[DFT-PBEsol] Ba3HfZr2O9 (Cmmm), -1.5% biaxial strain in the (001) plane: energy relative to the unstrained cell = 8.358 meV/atom, mean in-plane stress, positive in tension = -6.056 GPa
[DFT-PBE] Ru5Rh (P-3m1), (0001)-plane biaxial strain: -1.2%: strain normal to the (0001) plane = 0.698 %
[DFT-HSE06] ScAlN2 (R-3m), ε_[11-20] = +2%, uniaxial: theoretical band gap = 1.9 eV
[DFT-PBEsol] ZrTaC (P3m1): density of states within about 0.2 eV of the Fermi level = 1.013 states/eV per atom, mean Fermi velocity = 2.753 10⁵ m/s
[DFT-PBEsol] Au4In3Sn (Pmm2), (010)-plane biaxial strain: +1.5%: theoretical band gap = 0.0 eV
[DFT-PBEsol] CdSbS2Br (C2/m): volume = 24 Å³ per atom [expt.: volume = 24.56 Å³/atom (293 K, diffraction)]
[DFT-PBE] Ge2Si3 (R-3m) (remark: doubtful: the gap is so narrow that the bands may be inverted): mean electron mass = 0.29 electron masses
[rev-vdW-DF2] TiGe (R-3m), using the PbGe cell parameters: net moment = 0.5 μB per atom
[PBE+D3] Mg2ZnO3 (C2/m), (001)-plane biaxial strain: -2%: theoretical smallest direct gap = 3.113 eV
[DFT-PBEsol] LiAgClBr (P4/mmm), (100)-plane biaxial strain: +1.2%: volume = 21 Å³ per atom
[WC] LaNbO4 (P-4m2): theoretical smallest direct gap = 2.000 eV [expt.: LaNbO4 (C2/c): optical gap = 4.35 eV (from a fit that allows for excitons, at an unstated temperature, by diffuse reflectance, on a powder)]
[DFT-PBEsol] HFeO2 (Cmcm), unrelaxed symmetry: Cmcm: net moment = 0.9 μB per atom
[DFT-PBE] In2GaSb3 (I-4m2), (001)-plane biaxial strain: +1%: strain normal to the (001) plane = -1.023 %
[DFT-r2SCAN] SbFeO2F2 (C2/c), (100)-plane biaxial strain: +1%: net moment = 0.0 μB per atom
[DFT-PBEsol] CoAlF5 (Immm): largest spin moment on one atom = 2.506 μB
[rev-vdW-DF2] Rb2PdF6 (Fm-3m), (001)-plane biaxial strain: -3%: energy relative to the unstrained cell = 3.495 meV/atom, mean in-plane stress, positive in tension = -1.180 GPa
[DFT-PBEsol] Cd3SnS4 (Cmmm): theoretical band gap = 0.0 eV
[DFT-PBE] fluorite-type CoSi2 (Fm-3m) (remark: without LO-TO splitting): top optical phonon = 332 cm⁻¹
[DFT-r2SCAN] Co2PtNiGe8 (C2/m), (001)-plane biaxial strain: -0.8%: lattice constant a = 13.32 Å, lattice constant b = 4.004 Å, lattice constant c = 7.053 Å, density = 8.524 g/cm³, mean distance to the nearest neighbour = 2.422 Å, shortest distance from Pt to its first shell of neighbours = 2.557 Å
[DFT-PBEsol] NiZnSb (F-43m), +1.5% uniaxial deformation along [111], cell otherwise fixed: mean distance to the nearest neighbour = 2.541 Å, shortest distance from Ni to its first shell of neighbours = 2.540 Å, longest distance from Ni to its first shell of neighbours = 2.558 Å
[DFT-PBE] In3PAs2 (C2), C2 order with 50% unlike pairs: energy of formation = -0.2 eV per atom
[PBE+D3(BJ)] 1T-NbTe2 (P-3m1), +3% biaxial strain in the (0001) plane: lattice constant a = 3.743 Å, lattice constant c = 6.453 Å, density = 7.382 g/cm³, mean distance to the nearest neighbour = 2.807 Å, shortest distance from Nb to its first shell of neighbours = 2.807 Å, longest distance from Nb to its first shell of neighbours = 2.807 Å [expt.: NbTe2 (P-3m1): a = 3.66 Å (nanostructure); unstrained NbTe2 (C2/m): density = 7.6 g/cm³]
[DFT-PBEsol] Ge2N2O (Cmc21), (100)-plane biaxial strain: -3.6%: lattice constant a = 9.516 Å, lattice constant b = 5.587 Å, lattice constant c = 4.958 Å, density = 4.770 g/cm³, mean distance to the nearest neighbour = 1.799 Å, shortest distance from O to its first shell of neighbours = 1.781 Å [expt.: Ge2N2O (Cmc21): a = 9.312, b = 5.755, c = 5.105 Å (diffraction, on the paper's own axes)]
[DFT-PBE] Hf2TiNb2N5 (I4mm): density of states within about 0.2 eV of the Fermi level = 0.368 states/eV per atom